Calculated properties

compound; space group; case; theory; result; experiment
SrSc2O4; Cmcm, #63; -; DFT-PBE; calculated min. direct gap 2.92 eV; -
NiPtGe; P-62m; -; DFT-r2SCAN; volume 13.5 Å³/atom; -
Tl2ZrSe3; P2_1/m, #11; -; DFT-HSE06; calculated min. direct gap 0.87 eV; -
tetragonal CsReO4; I4_1/amd, #141; -; DFT-HSE06; calculated min. direct gap 5.87 eV; -
HB3O5; Cmc2_1, #36; -; DFT-PBE; formation enthalpy -2.06 eV atom⁻¹; -
MgCd; Pmmn, #59; no spin; DFT-r2SCAN; volume 21.3 Å³/atom; MgCd (Pmma): volume = 21.31 Å³/atom (diffraction)
Eu2MgF6; P-3m1, #164; -; DFT-r2SCAN; net spin moment 1.56 Bohr magnetons per atom; -
Zn(OH)2; Cm, #8; -; DFT-HSE06; calculated min. direct gap 4.17 eV; -
ZnCl2; I-42d, #122; -; DFT-HSE06; calculated min. direct gap 5.59 eV; -
AuCdSi3As5; P1, #1; -; DFT-HSE06; calculated energy band gap 0.76 eV; -
CaHfF6; Fm-3m, #225; -; DD-r2SCANH with spin-orbit coupling; calculated energy band gap 13.72 eV; -
PSI3; P2_1/m, #11; -; r2SCAN+D4; crystal density 3.60 g cm⁻³; -